Computed values

compound & space group & system & observed & functional & remark & result \\
\hline
AgVGe & P4/nmm & - & - & HSE06 hybrid DFT & - & volume 16.5 Å³ per atom \\
Hf$_{3}$TiCN$_{3}$ & Pm$\bar{3}$m, no. 221 & - & - & PET-OMAD-S (machine-learned potential) & - & volume 11.2 Å³ per atom \\
ordered MgSe$_{0.5}$S$_{1.5}$ & Pm, no. 6 & - & - & HSE06 hybrid DFT & - & volume 21.6 Å³ per atom \\
BaZn$_{2}$GeAl & I4mm, no. 107 & - & - & DFT (PBEsol) & - & lowest optical phonon at the zone centre (negative if imaginary) 66.49 cm⁻¹; resistivity from phonons at 300 K (in the basal plane) 23.33 μΩ cm; resistivity from phonons at 300 K (along c) 35.36 μΩ cm; electron-phonon coupling constant λ 0.446; electrons' mean free path at 300 K 7.460 nm \\
Cr3C & Immm & - & - & MACE-MPA-0 (machine-learned potential) & - & lowest optical phonon at the zone centre (negative if imaginary) 160.9 cm⁻¹ \\
NiSiP & F$\bar{4}$3m, no. 216 & - & - & DFT (PBEsol) & without LO-TO splitting & highest zone-center phonon 266 cm⁻¹ \\
Ge5SSe3Te & R3m & - & - & DFT (PBEsol) & doubtful: it relaxed to a cell whose proportions differ from the given one's by over 8% & volume 22.2 Å³ per atom \\
In$_{4}$GaP$_{3}$Bi$_{2}$ & Imm2, no. 44 & - & - & r2SCAN meta-GGA & metallic, and in good metals electrons carry most of the heat; the lattice part leaves out scattering by electrons, so may be too high & lowest optical phonon at the zone centre (negative if imaginary) 14.59 cm⁻¹; mean lattice thermal conductivity at 300 K 2.853 W/(m K); mean lattice thermal conductivity at 300 K with a single isotope of each element 2.859 W/(m K) \\
inverse perovskite Ca$_{3}$SnO & - & biaxial ε$_{∥}$ = -0.75%, (111) plane & unstrained Ca3SnO (Pm-3m): volume 22.59 Å³/atom (diffraction) & optB88-vdW & - & volume 21.9 Å³ per atom \\
FePTe & P2$_{1}$/c, no. 14 & - & - & HSE06 hybrid DFT & - & formation energy -0.09 eV per atom \\
Ag$_{5}$Pd & P$\bar{6}$2m, no. 189 & in the Ag$_{5}$In lattice & - & HSEsol & - & density of states within about 0.2 eV of the Fermi level 0.270 states/eV per atom \\
Ca2CdS3 & Immm & - & - & r2SCAN meta-GGA & doubtful & mean electronic relative permittivity 5.579; long-wavelength refractive index (mean over directions) 2.362 \\